Calculated properties

With HSE06@PBE, we obtain for HfZrO4 (space group P-4m2) (pressure: 5 GPa) a calculated bandgap energy of 6.3 eV. Calculations on MgZn3O4 (space group P3m1) (under biaxial strain of -0.5% in the (0001) plane) with HSE06@PBE yield a calculated bandgap energy of 2.9 eV. Measurements on Mg0.25Zn0.75O (alloy, wurtzite, P63mc) find a band gap of 3.8 eV (film, 300 K, optical absorption). With SevenNet-l3i5+D3(BJ) (machine-learned potential), we obtain for LiCaGaAs2 (space group P3m1) (under biaxial strain of -1.2% in the (0001) plane) a lowest optical phonon frequency at Γ (imaginary shown as negative) of 74.83 cm⁻¹. Calculations on Hf2SnGeO8 (space group Cmmm) (under biaxial strain of +0.75% in the (010) plane) with r²SCAN yield an average electron effective mass of 0.35 m_e. With PBE, we obtain for Ti (space group Fm-3m) an atomic volume of 17 Å³/atom. Measurements on Ti (P63/mmc) find a volume of 17.66 Å³/atom (diffraction). Calculations on InGa2AlO6 (space group Cm) (under uniaxial strain of +3% in the [010] direction) with PBEsol yield a cell length a of 12.25 Å, a lattice constant b of 3.188 Å, a c-axis length of 5.907 Å, a D_calc of 5.584 g/cm³, an average nearest-neighbor distance of 1.881 Å and a shortest O–neighbor distance in the first coordination shell of 1.830 Å. Calculations on α-CsPbCl3 with SCAN yield an atomic volume of 36 Å³/atom. As measured, it has a volume of 35.22 Å³/atom (diffraction). Calculations on MnCo3 (space group Cmmm) with MEAM (force field) yield a VRH shear modulus G of 52.04 GPa, a Hill Young's modulus EH of 142.8 GPa, a Poisson's ratio (Voigt–Reuss–Hill average) of 0.372, a polycrystalline P-wave velocity of 5.459 km s⁻¹, a transverse sound velocity vt of the polycrystalline aggregate of 2.467 km s⁻¹ and a Debye temperature ΘD from the average sound velocity of 369.6 K. Calculations on HfZrTiN3 (space group P3m1) (+1.6% biaxial strain in the (0001) plane) with LDA yield a DOS within ~0.4 eV of EF of 0.342 states/eV per atom, a ΔE vs. the undeformed cell of 8.545 meV atom⁻¹ and a mean in-plane stress σ∥ (positive = tensile) of 7.980 GPa. With PET-OMat-S (machine-learned potential), we obtain for C (space group Fd-3m) (-1% biaxial strain in the (111) plane) an atomic volume of 6 Å³/atom. Experiment gives unstrained C (Fd-3m) a volume of 5.67 Å³/atom (293 K, diffraction). Calculations on Cd2HgS3 (space group Imm2) (under biaxial strain of -1.5% in the (001) plane) with MACE-MPA-0+D3(BJ) (machine-learned potential) yield an atomic volume of 25 Å³/atom. Calculations on orthorhombic tridymite (SiO2) (space group C2221) (+0.8% uniaxial strain along [100]) with SevenNet-l3i5+D3(BJ) (machine-learned potential) yield an atomic volume of 15 Å³/atom. Measurements on unstrained SiO2 (C2221) find a volume of 15.08 Å³/atom (diffraction). With r²SCAN, we obtain for otavite (CdCO3) (under biaxial strain of +0.75% in the (10-10) plane) a ΔE vs. the undeformed cell of 0.413 meV atom⁻¹ and a mean in-plane stress σ∥ (positive = tensile) of 0.994 GPa. Calculations on Sn2Ge3 (space group R-3m) (+1.6% biaxial strain in the (0001) plane) with PET-OMat-S (machine-learned potential) yield a ΔE vs. the undeformed cell of 5.037 meV atom⁻¹ and a mean in-plane stress σ∥ (positive = tensile) of 1.675 GPa. Calculations on Ti3Mo3C4Si2 (space group P3m1) (fixed Ti3Ta3C4Si2 cell) with PBEsol yield a calculated bandgap energy of 0.0 eV. Calculations on α-Sn (space group Fd-3m) with r2SCAN+D3(BJ) yield an atomic volume of 35 Å³/atom. Measurements on Sn (Fd-3m) find a volume of 34.19 Å³/atom (diffraction). Calculations on Ba2ZrTiO6 (space group P4/mmm) (pressure: 8 GPa) with CHGNet 0.3.0+D3(BJ) (machine-learned potential) yield an atomic volume of 13 Å³/atom. Calculations on Ga3AlAs4 (space group Amm2) (pressure: 8 GPa) with PBE yield an atomic volume of 22 Å³/atom. Calculations on MgZnO2 (space group R3m) (-1.6% biaxial strain in the (0001) plane) with PBEsol yield a cell length a of 3.183 Å, a c-axis length of 15.90 Å, a D_calc of 4.347 g/cm³, an average nearest-neighbor distance of 1.957 Å, a shortest O–neighbor distance in the first coordination shell of 1.948 Å and a maximum distance from O to its first-shell neighbors of 1.973 Å. Calculations on MoSiC2 (space group P63mc) with revTPSS (remark: doubtful: it includes the strain energy of another functional's geometry) yield a formation energy per atom of 0.3 eV/atom. With r²SCAN, we obtain for Fe5Co2PtNi2 (space group P4/mmm) (at 6 GPa) a magnetization M of 2.1 μB/atom. With PBEsol, we obtain for KPb2PCl2 (space group P-6m2) (at 8 GPa) a cell length a of 3.842 Å, a c-axis length of 11.22 Å, a D_calc of 6.427 g/cm³, an average nearest-neighbor distance of 2.837 Å, a shortest Cl–neighbor distance in the first coordination shell of 2.884 Å and a maximum distance from Cl to its first-shell neighbors of 3.039 Å. With LDA, we obtain for FeNiGe (space group P63/mmc) (+2.4% biaxial strain in the (11-20) plane, other dimensions held) (remark: doubtful) a ΔE vs. the undeformed cell of 16.12 meV atom⁻¹ and a mean in-plane stress σ∥ (positive = tensile) of 8.920 GPa. Calculations on WNbCo4 (space group F-43m) with MACE-MPA-0 (machine-learned potential) yield a polycrystalline P-wave velocity of 5.548 km s⁻¹, a transverse sound velocity vt of the polycrystalline aggregate of 2.733 km s⁻¹ and a Debye temperature ΘD from the average sound velocity of 395.1 K.